Computed values

| Formula | Symmetry | Case | Method | Volume [Å³/atom] | experimental value |
|---|---|---|---|---|---|
| SnIn₄Se₈ | R3m, #160 | - | r2SCAN meta-GGA | 27 | - |
| AlAu₃Mg₄ | R3̄m, #166 | - | SevenNet-l3i5 (machine-learned potential) | 18 | - |
| TaPd2Cu | I4/mmm | - | HSE06 hybrid DFT | 15 | - |
| Ag₃KRb₂Sb₂ | R3̄m, #166 | -2% biaxial strain in the (10-10) plane | r2SCAN meta-GGA | 33 | - |
| AlIn₄Mg₄ | Cm, #8 | - | DFT (PBEsol) | 22 | - |
| Cu₂ZnO₃ | Cmmm, #65 | - | DFT (PBEsol) | 10 | - |
| Pb₂AgCu₃Te₆ | P1, #1 | +1.5% uniaxial strain along [001] | HSE06 hybrid DFT | 31 | - |
| Ag8Ni | I4/mmm | +1.5% biaxial strain in the (001) plane | HSE12 | 17 | - |
| In₄AgNi₂ | R3̄m, #166 | - | DFT (PBEsol) | 19 | - |
| VTaHf₂Ge₂ | Immm, #71 | - | HSE06 hybrid DFT | 17 | - |
| Sn₂CoPd₉ | P4/mmm, #123 | - | r2SCAN meta-GGA | 16 | - |
| Al₄Ga₂As₃Sb₃ | P3m1, #156 | - | HSE06 hybrid DFT | 26 | - |
| MgFeMnV | P4/nmm, #129 | - | PET-OMat-S (machine-learned potential) | 14 | - |
| bcc iron | Im3̄m, #229 | - | SevenNet-l3i5 (machine-learned potential) | 11 | volume = 11.78 Å³/atom (298 K, diffraction) |
| TaSnTiS₆ | P3m1, #156 | +1% uniaxial strain along [11-20] | HSE06+D3(BJ) | 19 | - |
| Co₇Na₄O₁₆ | P2₁, #4 | - | DFT (PBEsol) | 11 | - |
| Pd₃V₂ | I4/mmm, #139 | - | r2SCAN meta-GGA | 14 | - |
| LaAuO2 | Pnnm | +0.5% biaxial strain in the (010) plane | r2SCAN meta-GGA | 17 | - |
| Zn₃Cd₂MgTe₆ | P3m1, #156 | - | SevenNet-l3i5 (machine-learned potential) | 33 | - |
| NiAu₉Ta₂ | P4/mmm, #123 | - | DFT (PBEsol) | 17 | - |
| PtHf₃S₄Te₄ | R3m, #160 | - | r2SCAN meta-GGA | 27 | - |
| LaCsSTe | R3m, #160 | -2.4% biaxial strain in the (0001) plane | r2SCAN meta-GGA | 37 | - |
| GaCr | P4/nmm, #129 | - | SCAN+rVV10 | 13 | GaCr (R-3m): volume = 13.78 Å³/atom (diffraction) |
| Pt₇Co | Fm3̄m, #225 | spins alternating (001) planes | r2SCAN meta-GGA | 15 | - |